Simulation summary

Tl3Mg in P63/mmc, +1.5% uniaxial strain along [11-20] by DFT-LDA => volume 25.2 Å³/atom
Na4AgInH8 in Cmmm by PET-OMAD-S (machine-learned potential) => volume 14.3 Å³/atom
Ba2HfZrO6 in P4/mmm, at 1.5 GPa by GGA-PBEsol => volume 14.3 Å³/atom
fluorite-type SnO2 in Fm-3m by DFT-LDA => volume 11.0 Å³/atom [lab value: SnO2 (P42/mnm): volume = 11.92 Å³/atom (diffraction)]
Si3C in R3m, -4.5% uniaxial strain along [1-100] by Tersoff (force field) => volume 14.0 Å³/atom
ZnHg3Te4 in Cm by GGA-PBEsol => volume 33.0 Å³/atom
CdTe, +1% biaxial strain in the (110) plane by TPSS => volume 36.5 Å³/atom [lab value: unstrained CdTe (F-43m): volume = 34.01 Å³/atom (diffraction)]
Hf2CoPt2Si4 in Imm2 by MS2 => volume 16.7 Å³/atom
B2 MgSc in Pm-3m by CHGNet 0.3.0 (machine-learned potential) => volume 22.9 Å³/atom
cubic perovskite RbCdF3 by SevenNet-0 (machine-learned potential) => volume 18.3 Å³/atom
Sn2Si in Imm2 by GFN1-xTB (tight binding) => volume 29.5 Å³/atom
Ti2MoCN2 in P-3m1, +1.6% uniaxial strain along [1-100] by GGA-PBEsol => volume 9.7 Å³/atom
AuInTe2 in P3m1 by PET-MAD-S 1.6 (machine-learned potential) => volume 33.9 Å³/atom
TiAl3-type TaGa3, +1% biaxial strain in the (001) plane by GGA-PBE => volume 16.4 Å³/atom [lab value: unstrained TaGa3 (I4/mmm): volume = 16.05 Å³/atom (diffraction)]
CuAu-ordered Ga2AsSb in P-4m2, +3% uniaxial strain along [001] by MACE-MPA-0 (machine-learned potential) => volume 26.9 Å³/atom
CdHgSSe in R3m, -1% biaxial strain in the (0001) plane by Stillinger-Weber (force field) => volume 26.0 Å³/atom
Mg4S3Te in Pm, +0.75% uniaxial strain along [010] by PET-MAD-S 1.6 (machine-learned potential) => volume 25.1 Å³/atom
AuSn2Sb2 in P-3m1, at 2 GPa by PET-MAD-S 1.6 (machine-learned potential) => volume 24.7 Å³/atom
GeSi2O6 in C222 by GGA-PBE => volume 15.1 Å³/atom
YTaO4 in P-4m2, at 3 GPa by PET-OMAD-S (machine-learned potential) => volume 11.0 Å³/atom [lab value: YTaO4 (P2/c) at ambient pressure: volume = 12.21 Å³/atom (diffraction)]
BiSbSe2Te in R3m by PET-OMAD-S+D3(BJ) (machine-learned potential) => volume 27.2 Å³/atom
NiCu3Al in R3m by PET-OMat-S (machine-learned potential) => volume 12.2 Å³/atom
SbGaS3 in R3c, at 0.5 GPa by PET-OMAD-S (machine-learned potential) => volume 21.4 Å³/atom
YHg in Pm-3m by GGA-PBEsol => volume 24.6 Å³/atom [lab value: volume = 24.92 Å³/atom (diffraction)]
Ga2AlAs2P in I-4m2 by PET-MAD-S 1.6 (machine-learned potential) => volume 22.0 Å³/atom
h-BN in P63/mmc, +2% uniaxial strain along [1-100] by vdW-DF-cx => volume 8.9 Å³/atom [lab value: unstrained BN (P63/mmc): volume = 9.04 Å³/atom (diffraction)]
ZrO2 in P42/nmc by rigid-ion Morse (force field) (remark: doubtful) => volume 11.0 Å³/atom [lab value: volume = 11.13 Å³/atom (diffraction)]
TaWMo2 in P2/m, -1% biaxial strain in the (001) plane by r2SCAN meta-GGA => volume 16.1 Å³/atom
SrSnS2 in Pmm2 by MACE-MPA-0 (machine-learned potential) => volume 27.0 Å³/atom
Ba2ZrTiO6 in Fm-3m, started as R3m by GGA-PBEsol => volume 13.6 Å³/atom
Na3LiZn2S4 in Imm2, +1.6% uniaxial strain along [100] by GGA-PBE => volume 21.0 Å³/atom
TiN, +0.5% uniaxial strain along [001] by MEAM (force field) => volume 9.6 Å³/atom [lab value: unstrained TiN (Fm-3m): volume = 9.49 Å³/atom (diffraction)]